[PBEsol] BaCa3 (Fm-3m): shear modulus (Hill average) = 8.65 GPa, Young's modulus (Hill average) = 21.84 GPa, elastic constant C11 = 20.01 GPa, elastic constant C12 = 13.05 GPa, elastic constant C44 = 15.63 GPa, Poisson's ratio (Hill average) = 0.263
[r2SCAN] orthorhombic NbRuO4 (Cmmm), +1.2% equibiaxial strain in (001): density of states within about 0.2 eV of the Fermi level = 0.356 states/eV per atom, spin polarisation near the Fermi level = -68.48 %, largest spin moment on one atom = 1.006 μB
[PBE] orthorhombic InAu2 (Amm2), +1.5% equibiaxial strain in (001): density of states within about 0.2 eV of the Fermi level = 0.282 states/eV per atom, mean in-plane stress, positive in tension = 0.814 GPa
[PBE] trigonal Sn2Si3Ge4C (P3m1), at 8 GPa: volume = 20.3 Å³ per atom
[PBEsol] hexagonal Cs (P63/mmc) (remark: doubtful): energy relative to the bcc structure = -8.09 meV/atom
[PBE+D3] rock-salt AgCl (Fm-3m) (remark: doubtful): energy of formation = -0.50 eV per atom [measured: formation enthalpy = -127.07 kJ/mol (cerargyrite, 298 K)]
[PBEsol] rhombohedral Zn2SeTe (R3m), under uniaxial strain of +2% in the [0001] direction: lattice constant a = 4.125 Å, lattice constant c = 20.69 Å, density = 5.511 g/cm³, mean distance to the nearest neighbour = 2.502 Å, shortest distance from Se to its first shell of neighbours = 2.457 Å, longest distance from Se to its first shell of neighbours = 2.505 Å
[PBEsol] orthorhombic Mo3W4 (Fmm2), under uniaxial strain of +1% in the [010] direction: lattice constant a = 3.139 Å, lattice constant b = 4.493 Å, lattice constant c = 31.05 Å, density = 15.52 g/cm³, mean distance to the nearest neighbour = 2.714 Å, shortest distance from W to its first shell of neighbours = 2.712 Å
[PBE] tetragonal GaYPbO4 (I4mm): theoretical smallest direct gap = 1.638 eV
[PET-OMAD-S (machine-learned potential)] MoP (P-6m2), -3% biaxial strain in the (10-10) plane, other dimensions held: energy relative to the unstrained cell = 47.55 meV/atom, mean in-plane stress, positive in tension = -19.41 GPa
[PBEsol] hexagonal Pt2Si (P63/mmc), at 6 GPa: density of states within about 0.2 eV of the Fermi level = 0.417 states/eV per atom
[MACE-MPA-0 (machine-learned potential)] monoclinic Ge4HfSnO8 (P2/m) (remark: doubtful: it relaxed to a cell whose proportions differ from the given one's by over 8%): volume = 15.6 Å³ per atom
[PBEsol] tetragonal GeSi9 (I-4m2): volume = 20.3 Å³ per atom
[PBE] tetragonal Ni2Sr2O5 (P4/mmm): volume = 12.5 Å³ per atom
[PET-OMAD-S (machine-learned potential)] cubic K2SeBr6 (Fm-3m), (001) biaxial strain, ε∥ = +1%, ε⊥ = 0: energy relative to the unstrained cell = 0.565 meV/atom, mean in-plane stress, positive in tension = 0.286 GPa
[PBE] trigonal MoRuN2 (P-3m1): density of states within about 0.2 eV of the Fermi level = 0.865 states/eV per atom, mean Fermi velocity = 3.648 10⁵ m/s
[SevenNet-l3i5 (machine-learned potential)] rhombohedral Sn2ZnCaO6 (R3): shear modulus (Hill average) = 43.35 GPa, Young's modulus (Hill average) = 114.9 GPa, elastic constant C11 = 233.1 GPa, elastic constant C12 = 113.4 GPa, elastic constant C13 = 58.40 GPa, elastic constant C33 = 128.9 GPa
[LDA] BN (P-6m2): bulk modulus = 143 GPa [measured: BN (zinc blende, F-43m): bulk modulus = 395 GPa (single crystal, 295 K, x-ray diffraction in diamond anvil cell)]
[PBE] monoclinic Ni2Co2GeSi3 (Pm): lattice constant a = 5.273 Å, lattice constant b = 3.185 Å, lattice constant c = 5.891 Å, density = 6.582 g/cm³, mean distance to the nearest neighbour = 2.294 Å, β of the conventional cell = 90.36 °
[WC] B2 MnAu (Pm-3m), +3% biaxial strain in the (111) plane: theoretical band gap = 0.00 eV [measured: unstrained MnAu (phase not stated): band gap = 0 eV (metallic, no gap)]
[SevenNet-l3i5+D3(BJ) (machine-learned potential)] tetragonal SnPbO2 (P4mm): lowest optical phonon at the zone centre (negative if imaginary) = 95.24 cm⁻¹
[r2SCAN] tetragonal SnInAg6 (P4/mmm), (001) biaxial strain, ε∥ = -4.5%, ε⊥ = 0: density of states within about 0.2 eV of the Fermi level = 0.272 states/eV per atom
[GFN1-xTB (tight binding)] orthorhombic Al4GaP5 (Imm2), under uniaxial strain of +0.5% in the [010] direction: volume = 21.7 Å³ per atom
[PBEsol] rhombohedral Mo4W2TaTi (R-3m), +0.5% equibiaxial strain in (0001): volume = 15.7 Å³ per atom
[PBEsol] orthorhombic Al3Co3TaTi (Pmm2), at 6 GPa: lattice constant a = 3.585 Å, lattice constant b = 3.762 Å, lattice constant c = 7.607 Å, density = 7.875 g/cm³, mean distance to the nearest neighbour = 2.531 Å, shortest distance from Ta to its first shell of neighbours = 2.606 Å
[LDA] 3R-MoS2 (R3m), -1.5% biaxial strain in the (0001) plane: volume = 16.5 Å³ per atom [measured: unstrained MoS2 (R3m): volume = 17.61 Å³/atom (diffraction)]
[GW (G0W0 from PBEsol)] cubic perovskite CaRbF3: theoretical smallest direct gap = 10.26 eV [measured: band gap = 10.9 eV]
[PBEsol] trigonal In4PAs2Sb (P3m1): shear modulus (Hill average) = 23.54 GPa, Young's modulus (Hill average) = 61.54 GPa, elastic constant C11 = 85.50 GPa, elastic constant C12 = 41.26 GPa, elastic constant C13 = 30.23 GPa, elastic constant C33 = 104.3 GPa
[r2SCAN] eta-AuSn4 (Ccce), +0.75% biaxial strain in the (010) plane: lattice constant a = 6.541 Å, lattice constant b = 11.93 Å, lattice constant c = 6.584 Å, density = 8.686 g/cm³, mean distance to the nearest neighbour = 2.901 Å, shortest distance from Sn to its first shell of neighbours = 2.901 Å [measured: AuSn4 (Ccce): a = 6.547, b = 11.757, c = 6.496 Å (X-ray diffraction, on the paper's own axes); unstrained AuSn4 (η, PtSn4 type, Aea2): density = 9.2 g/cm³]
[HSE06] tetragonal TiZrHf2Se8 (I-42m): theoretical band gap = 1.03 eV
[PBEsol] CuLaC2O6 (R-3) (remark: doubtful): hole mass (harmonic mean over directions) = 4.292 m_e
[PET-MAD-S 1.6 (machine-learned potential)] Hf3NbC2N2 (Cm) (remark: without LO-TO splitting): top optical phonon = 645 cm⁻¹